1. SrLa2Se4 [I-42d]: hybrid DFT (HSE06) calculated lowest direct bandgap 2.67 eV
2. Al2Se3 [Pna21]: HSEsol calculated lowest direct bandgap 3.24 eV, density 3.94 g cm⁻³, energy relative to competing phases 36 meV per atom; vs experiment: Al2Se3 (defect wurtzite, P63mc): band gap = 3.1 eV (300 K); Al2Se3 (α): density = 3.91 g/cm³
3. LiBaSb [P4/nmm]: HSEsol calculated lowest direct bandgap 0.65 eV, calculated fundamental gap including spin–orbit effects 0.37 eV, density 4.90 g cm⁻³, energy relative to competing phases -71 meV per atom
4. double perovskite Ca2InTaO6: DFT (r2SCAN) calculated lowest direct bandgap 4.79 eV
5. GeNCl [P3m1]: hybrid DFT (HSE06) calculated lowest direct bandgap 1.86 eV
6. VPS3 (vanadium phosphorus trisulfide) [C2/m]: DFT (r2SCAN) calculated lowest direct bandgap 1.98 eV
7. alpha-quartz SiO2 [P3221]: r2SCAN0 calculated lowest direct bandgap 9.32 eV, density 2.65 g cm⁻³, energy relative to competing phases -397 meV per atom; vs experiment: density = 2.65 g/cm³ (β-quartz (low-temperature, trigonal), 298 K); SiO2 (P42/mnm): optical gap = 8.75 eV (single crystal, 290 K, optical absorption threshold)
8. Tl2SeO3 [P-3m1]: hybrid DFT (HSE06) calculated lowest direct bandgap 3.40 eV
9. P8Cl [C2/m]: r2SCAN+rVV10 calculated lowest direct bandgap 0.97 eV
10. Ag2ZnI4 (silver zinc iodide) [I-42m]: HSEsol calculated lowest direct bandgap 3.12 eV, density 5.25 g cm⁻³, energy relative to competing phases -4 meV per atom
11. Cs2AgAlF6 [Fm-3m]: r2SCAN0 calculated lowest direct bandgap 6.91 eV, density 5.26 g cm⁻³, energy relative to competing phases -32 meV per atom
12. SnSb2O6 [P-31m]: hybrid DFT (HSE06) calculated lowest direct bandgap 2.87 eV, density 5.88 g cm⁻³, energy relative to competing phases 132 meV per atom
13. C2SbH7 [Pmn21]: r2SCAN+D4 calculated lowest direct bandgap 3.88 eV
14. AgHgGaSe3 [C222_1]: hybrid DFT (HSE06) calculated lowest direct bandgap 1.53 eV
15. BaTiS3 (barium titanium trisulfide) [Pm-3m]: hybrid DFT (HSE06) calculated lowest direct bandgap 0.69 eV; vs experiment: BaTiS3 (hexagonal, P63cm): band gap = 0.3 eV (approximate value)
16. LiNdSe2 [P3m1]: hybrid DFT (HSE06) (remark: 4f levels left out) calculated lowest direct bandgap 3.33 eV
17. Cs2PtH6 [Fm-3m]: hybrid DFT (HSE06) calculated lowest direct bandgap 4.89 eV
18. CaAl2Si2-type BaMg2As2: DFT (r2SCAN) calculated lowest direct bandgap 2.02 eV
19. Ra3SnO4(O2) [Pmmm]: hybrid DFT (HSE06) calculated lowest direct bandgap 3.65 eV, density 8.20 g cm⁻³, energy relative to competing phases 72 meV per atom
20. K2C3O4F6 [C2/m]: PBE0 calculated lowest direct bandgap 8.02 eV, density 1.84 g cm⁻³, energy relative to competing phases 11 meV per atom
21. RbAuS [Cmcm]: hybrid DFT (HSE06) calculated lowest direct bandgap 3.18 eV
22. Rb2CuRhBr6 [C2/m]: r2SCAN+rVV10 calculated lowest direct bandgap 0.49 eV
23. NiHfS2 [P3m1]: DFT (r2SCAN) calculated lowest direct bandgap 0.62 eV
24. CaGdAlO4 (calcium gadolinium aluminum oxide) [Cmc2_1]: DFT-PBE calculated lowest direct bandgap 2.84 eV; vs experiment: CaGdAlO4 (I4/mmm): band gap = 4.5 eV (single crystal)
25. K5CuAs2 [P6_3/mmc]: hybrid DFT (HSE06) calculated lowest direct bandgap 1.06 eV
26. InCrO3 [R3c]: DFT-PBEsol calculated lowest direct bandgap 0.78 eV
27. Lu4B2O9 [P21/c]: hybrid DFT (HSE06) calculated lowest direct bandgap 6.10 eV, density 7.93 g cm⁻³, energy relative to competing phases 46 meV per atom
28. Cs4Rb2Br3Cl3 [I4/mmm]: hybrid DFT (HSE06) calculated lowest direct bandgap 6.13 eV
29. Lu2GaNbO6 [P21/c]: DFT (r2SCAN) calculated lowest direct bandgap 1.46 eV
30. TlYTe2 [R-3m]: hybrid DFT (HSE06) calculated lowest direct bandgap 1.92 eV
31. Ba3Bi2Si3O12 [P2_1/m]: HSEsol calculated lowest direct bandgap 4.37 eV, calculated fundamental gap including spin–orbit effects 4.12 eV, density 5.95 g cm⁻³, energy relative to competing phases 34 meV per atom
32. Ba2SmNbO6 (barium samarium niobate) [Fm-3m]: r2SCANh (remark: 4f levels left out) calculated lowest direct bandgap 4.35 eV